{"compound": "V2AgO6", "space_group": "#2", "system": "(100) surface plane, 10.4 Å thick layer", "method": "HISS", "highest spin magnetic moment among all atomic sites [μ_B]": 0.603}
{"compound": "NaFeAlH6", "space_group": "#149", "system": "neutral interstitial O atom (O(i)), 72-atom supercell", "method": "r2SCAN meta-GGA", "remark": "doubtful: the cell's symmetry or starting geometry may have kept it from a lower structure", "highest spin magnetic moment among all atomic sites [μ_B]": 0.295}
{"compound": "CrTiHfN3", "space_group": "P3m1", "method": "M06-SX", "remark": "not the ground state", "highest spin magnetic moment among all atomic sites [μ_B]": 2.799}
{"compound": "Mn2NiO8", "space_group": "#147", "system": "nanosheet, 1-layer slab", "method": "LDA+U+SOC", "highest spin magnetic moment among all atomic sites [μ_B]": 1.590, "maximum absolute site-resolved orbital moment m_orb [μ_B]": 0.216}
{"compound": "Sr2NiMoO6", "space_group": "Fm-3m", "method": "PBEsol+U", "highest spin magnetic moment among all atomic sites [μ_B]": 1.774, "measured": "Sr2NiMoO6 (I4/m): ordered moment 1.92 μB (for Ni, 2 K, neutron powder diffraction)"}
{"compound": "wolframite-type ZnMoO4", "system": "Re substituting for Zn (Re(Zn)), on 1 of 4 sublattice sites", "method": "AM05", "remark": "doubtful: differences from other cells or methods may come from unequal k-meshes, smearings or other settings", "highest spin magnetic moment among all atomic sites [μ_B]": 0.842}
{"compound": "CaMnOS", "space_group": "#36", "system": "(100) surface plane, 5.6 Å thick layer", "method": "HISS", "remark": "not the ground state", "highest spin magnetic moment among all atomic sites [μ_B]": 4.187}
{"compound": "Cs2P2MnSe6", "space_group": "#14", "method": "mTASK", "highest spin magnetic moment among all atomic sites [μ_B]": 4.627}
{"compound": "GdCuO2", "space_group": "#166", "system": "(11-20) surface plane, 7.2 Å thick layer", "method": "HISS", "highest spin magnetic moment among all atomic sites [μ_B]": 6.909}
{"compound": "hexagonal YGaO3", "space_group": "P63cm", "system": "Se substituting for Ga, 1 in 6", "method": "HLE17", "remark": "doubtful: differences from other cells or methods may come from unequal k-meshes, smearings or other settings", "highest spin magnetic moment among all atomic sites [μ_B]": 0.482}
{"compound": "VP2S6", "space_group": "#146", "system": "nanosheet, 1-layer slab", "method": "HSE06+D3(BJ)", "remark": "doubtful: the run may have ended in a false, metastable or unconverged electronic or spin state", "highest spin magnetic moment among all atomic sites [μ_B]": 1.659}
{"compound": "Mn3WO6", "space_group": "#148", "method": "DFT (PBEsol)", "remark": "not the ground state", "highest spin magnetic moment among all atomic sites [μ_B]": 4.094, "measured": "Mn3WO6 (Ni3TeO6-type, R3): ordered moment 4.2 μB (for Mn, 5 K, neutron powder diffraction)"}
{"compound": "Cu2MoCl6", "system": "nanosheet", "method": "r2SCAN meta-GGA", "highest spin magnetic moment among all atomic sites [μ_B]": 1.823}
{"compound": "BaFeTeO6", "space_group": "P312", "system": "(11-20) surface, 7.6 Å film", "method": "r2SCAN+rVV10", "highest spin magnetic moment among all atomic sites [μ_B]": 3.975}
{"compound": "MnSbSe2Br", "space_group": "#62", "system": "(010) surface plane, 7.9 Å thick layer", "method": "DFT-LDA", "remark": "not the ground state", "highest spin magnetic moment among all atomic sites [μ_B]": 4.618}
{"compound": "LiVTiSe4", "space_group": "#8", "system": "(010) surface plane, 6.9 Å thick layer", "method": "HISS", "highest spin magnetic moment among all atomic sites [μ_B]": 1.927}
{"compound": "Fe3Co2Pt", "space_group": "#164", "system": "(10-10) surface plane, 3.5 Å thick layer", "method": "HSE06 hybrid DFT", "remark": "doubtful: the result may have an error that comes from the set-up or the analysis", "highest spin magnetic moment among all atomic sites [μ_B]": 3.400}
{"compound": "Fe2CoNi", "space_group": "#160", "system": "(11-20) surface plane, 6.2 Å thick layer", "method": "DFT (PBEsol)", "highest spin magnetic moment among all atomic sites [μ_B]": 2.938}
{"compound": "CdPbO3", "space_group": "R-3", "system": "N substituting for O, 1 in 18", "method": "r2SCAN meta-GGA", "remark": "doubtful: two programs disagree under PBEsol", "highest spin magnetic moment among all atomic sites [μ_B]": 0.806}
{"compound": "MgVO2", "space_group": "#141", "method": "PBEsol+SOC", "highest spin magnetic moment among all atomic sites [μ_B]": 2.288, "maximum absolute site-resolved orbital moment m_orb [μ_B]": 0.031}
{"compound": "VBr2", "space_group": "#164", "method": "r2SCAN+rVV10", "remark": "not the ground state", "highest spin magnetic moment among all atomic sites [μ_B]": 2.716}
{"compound": "weberite-type La3NbO7", "space_group": "#62", "system": "Sr substituting for La (Sr(La)) (6-fold site), on 1 of 12 sublattice sites", "method": "RS-DDH", "highest spin magnetic moment among all atomic sites [μ_B]": 0.148}
{"compound": "elpasolite Rb2NaNiF6", "system": "(110) surface plane, 5.9 Å thick layer", "method": "r2SCAN meta-GGA", "remark": "doubtful", "highest spin magnetic moment among all atomic sites [μ_B]": 0.880}
{"compound": "NaZr2VF11", "space_group": "C2/m", "method": "r2SCAN meta-GGA", "highest spin magnetic moment among all atomic sites [μ_B]": 2.400}